First-principles data

| crystal | symmetry | case | method | volume [Å3/atom] | experiment |
|---|---|---|---|---|---|
| orthorhombic CoAl6 intermetallic | Cmcm | - | r²SCAN | 15 | - |
| trigonal Ba8Ta7O24 (barium tantalum oxide) | P3m1 | - | r²SCAN | 14 | - |
| orthorhombic Sc4ZrN5 (scandium zirconium nitride) | Immm | - | r²SCAN | 11 | - |
| orthorhombic CaSc2O4 (calcium scandium oxide) | Cmce | - | HSE | 14 | CaSc2O4 (Pnma): volume = 11.80 Å³/atom (diffraction) |
| Mg3Ga2Se6 | R3 | - | r²SCAN | 27 | - |
| tetragonal PaRhAl5 intermetallic | P4/mmm | - | r²SCAN | 18 | - |
| Ruddlesden–Popper Sr3Ti2O7 | I4/mmm | - | r2SCAN+U | 13 | volume = 12.92 Å³/atom (diffraction) |
| trigonal Ge2Te3 | P-31m | - | HSEsol | 28 | - |
| tetragonal Sn5SbTe4 | I4/mmm | - | r²SCAN | 32 | - |
| orthorhombic CaB2O4 | Pbcn | - | r²SCAN | 11 | volume = 10.98 Å³/atom (diffraction) |
| Ti3In2 | P4/m | - | r²SCAN | 19 | - |
| wolframite-type ScNbO4 | - | - | r²SCAN | 12 | - |
| monoclinic NbAs2 (niobium arsenide) | C2/m | - | r²SCAN | 18 | volume = 18.01 Å³/atom (295 K, diffraction) |
| hexagonal CrSi2 | - | - | r²SCAN | 12 | volume = 12.02 Å³/atom (diffraction) |
| trigonal CaPtTeO6 | P312 | - | r²SCAN | 13 | - |
| 2H-GaAs | - | - | r²SCAN | 23 | GaAs (F-43m): volume = 22.59 Å³/atom (diffraction) |
| pyrochlore Lu2V2O7 | Fd-3m | - | r2SCAN+U | 11 | - |
| tetragonal AgCuAl2S4 (silver copper aluminum sulfide) | I-4 | - | rev-vdW-DF2 | 20 | - |
| monoclinic Tl2Ti2O5 (thallium titanium oxide) | C2/m | - | HSE | 16 | - |
| tetragonal Nb4N5 (niobium nitride) | I4/m | - | r2SCAN+rVV10 | 11 | volume = 11.28 Å³/atom (diffraction) |
| cubic Co2NbGa intermetallic | F-43m | - | r²SCAN | 14 | Co2NbGa (Fm-3m): volume = 13.17 Å³/atom (diffraction) |
| orthorhombic Sc4Pd2In5 intermetallic | Pbam | nonmagnetic calculation | r²SCAN | 21 | - |
| orthorhombic V10Ge3Si3 | Fmm2 | - | GGA-PBEsol | 13 | - |
| ZnIn2GeN4 | Pc | - | r²SCAN | 13 | - |